compound & space group & system & functional & remark & result & lab value \\
\hline
TaMo & Cmmm & on the lattice of WMo & PBEsol & - & density of electronic states g(E) within roughly 0.2 eV on either side of the Fermi level 0.586 states/eV per atom; mean Fermi speed 7.690 10⁵ m/s; isotropically averaged Drude plasma energy 8.452 eV; orientationally averaged ρλ figure of merit 6.274 10⁻¹⁶ Ω m² & - \\
L12 ScPd3 & Pm-3m & - & r2SCAN & - & density of electronic states g(E) within roughly 0.2 eV on either side of the Fermi level 0.638 states/eV per atom; mean Fermi speed 3.879 10⁵ m/s & - \\
SnH$_{2}$ & I4/mmm & - & r2SCAN & - & density of electronic states g(E) within roughly 0.2 eV on either side of the Fermi level 0.214 states/eV per atom; mean Fermi speed 10.76 10⁵ m/s & - \\
WMoSi4 & Cmmm & - & PBEsol & - & density of electronic states g(E) within roughly 0.2 eV on either side of the Fermi level 0.084 states/eV per atom; Hill shear modulus 195.6 GPa; modulus of elasticity (Hill average) 455.5 GPa; isotropically averaged Drude plasma energy 2.604 eV; orientationally averaged ρλ figure of merit 48.88 10⁻¹⁶ Ω m²; Poisson's ratio (Hill) 0.165 & - \\
discandium carbide & R-3m & using the Y$_{2}$C cell parameters & LDA (VWN) & - & density of electronic states g(E) within roughly 0.2 eV on either side of the Fermi level 1.322 states/eV per atom; mean Fermi speed 1.859 10⁵ m/s & - \\
Pt$_{5}$GaP & P4/mmm & - & optB88-vdW & - & density of electronic states g(E) within roughly 0.2 eV on either side of the Fermi level 0.166 states/eV per atom & - \\
LiTlGe & F-43m & - & PBEsol & - & density of electronic states g(E) within roughly 0.2 eV on either side of the Fermi level 0.125 states/eV per atom & - \\
D022 titanium trialuminide & - & (001) plane strained biaxially by +1.5%, remaining dimensions unchanged & PBEsol & - & density of electronic states g(E) within roughly 0.2 eV on either side of the Fermi level 0.466 states/eV per atom; mean Fermi speed 4.379 10⁵ m/s; isotropically averaged Drude plasma energy 4.136 eV; ħω_p,ab 4.238 eV; c-axis Drude plasma frequency 3.923 eV; orientationally averaged ρλ figure of merit 14.46 10⁻¹⁶ Ω m² & - \\
ZrTiGe & R3m & - & LDA (VWN) & - & density of electronic states g(E) within roughly 0.2 eV on either side of the Fermi level 0.543 states/eV per atom; mean Fermi speed 2.188 10⁵ m/s & - \\
beta-lanthanum & - & - & r2SCAN & - & density of electronic states g(E) within roughly 0.2 eV on either side of the Fermi level 1.814 states/eV per atom; mean Fermi speed 4.129 10⁵ m/s & - \\
Pt & Fm-3m & - & LDA & - & density of electronic states g(E) within roughly 0.2 eV on either side of the Fermi level 1.729 states/eV per atom; mean Fermi speed 4.474 10⁵ m/s; isotropically averaged Drude plasma energy 9.019 eV; orientationally averaged ρλ figure of merit 3.404 10⁻¹⁶ Ω m² & plasma energy 6.6 eV (300 K, infrared Drude fit) \\
Ti$_{2}$HfCN$_{2}$ & I4/mmm & - & WC & - & density of electronic states g(E) within roughly 0.2 eV on either side of the Fermi level 0.366 states/eV per atom & - \\
Al$_{2}$Ti & Immm & using the Al$_{2}$Cu cell parameters & LDA & - & density of electronic states g(E) within roughly 0.2 eV on either side of the Fermi level 1.102 states/eV per atom; mean Fermi speed 2.839 10⁵ m/s & - \\
L12 Ni$_{3}$Ge & Pm-3m & - & LDA & doubtful: the average over energy may be far from the value at the Fermi level itself, and can even change the other way & density of electronic states g(E) within roughly 0.2 eV on either side of the Fermi level 0.558 states/eV per atom & - \\
3R-calcium disilicide & R-3m & +2.4% strain applied along the [11-20] axis & PBEsol & - & density of electronic states g(E) within roughly 0.2 eV on either side of the Fermi level 0.246 states/eV per atom; mean Fermi speed 4.226 10⁵ m/s; isotropically averaged Drude plasma energy 2.506 eV; orientationally averaged ρλ figure of merit 39.65 10⁻¹⁶ Ω m²; strain energy per atom 4.082 meV per atom; uniaxial stress (tension positive) 2.527 GPa & - \\
hcp hafnium & - & - & r2SCAN & - & density of electronic states g(E) within roughly 0.2 eV on either side of the Fermi level 0.672 states/eV per atom; mean Fermi speed 4.256 10⁵ m/s & - \\
Pb & I41/amd & - & r2SCAN & - & density of electronic states g(E) within roughly 0.2 eV on either side of the Fermi level 0.567 states/eV per atom & - \\
sodium zinc antimonide & P4/nmm & - & PBEsol & - & density of electronic states g(E) within roughly 0.2 eV on either side of the Fermi level 0.106 states/eV per atom; isotropically averaged Drude plasma energy 1.773 eV; ħω_p,ab 2.138 eV; c-axis Drude plasma frequency 0.542 eV; orientationally averaged ρλ figure of merit 83.61 10⁻¹⁶ Ω m²; product of resistivity and electron mean free path in the ab plane 60.20 10⁻¹⁶ Ω m² & - \\
RhPtAl2 & P4/mmm & - & PBE & - & density of electronic states g(E) within roughly 0.2 eV on either side of the Fermi level 0.411 states/eV per atom; mean Fermi speed 6.028 10⁵ m/s; elastic stiffness coefficient c$_{11}$ 199.8 GPa; elastic stiffness coefficient c$_{12}$ 214.2 GPa; elastic stiffness coefficient c$_{13}$ 145.6 GPa; elastic stiffness coefficient c$_{33}$ 303.7 GPa & - \\
L12 TiPd$_{3}$ & - & using the TiZn$_{3}$ cell parameters & PW91 & doubtful & density of electronic states g(E) within roughly 0.2 eV on either side of the Fermi level 0.363 states/eV per atom & - \\
NbMo$_{3}$N$_{4}$ & P-6m2 & - & r2SCAN & - & density of electronic states g(E) within roughly 0.2 eV on either side of the Fermi level 0.331 states/eV per atom & - \\
Ti & Fm-3m & - & PBE & - & density of electronic states g(E) within roughly 0.2 eV on either side of the Fermi level 1.736 states/eV per atom; mean Fermi speed 3.342 10⁵ m/s; isotropically averaged Drude plasma energy 5.718 eV; orientationally averaged ρλ figure of merit 5.544 10⁻¹⁶ Ω m² & Ti (P63/mmc): plasma energy 2.52 eV (Drude fit by eye to infrared optical constants) \\
PtGe & P63mc & - & PBE & doubtful & density of electronic states g(E) within roughly 0.2 eV on either side of the Fermi level 0.336 states/eV per atom; mean Fermi speed 5.963 10⁵ m/s & - \\
δ-titanium hydride & - & - & r2SCAN & - & density of electronic states g(E) within roughly 0.2 eV on either side of the Fermi level 0.552 states/eV per atom; mean Fermi speed 1.980 10⁵ m/s; isotropically averaged Drude plasma energy 2.939 eV; orientationally averaged ρλ figure of merit 10.89 10⁻¹⁶ Ω m² & - \\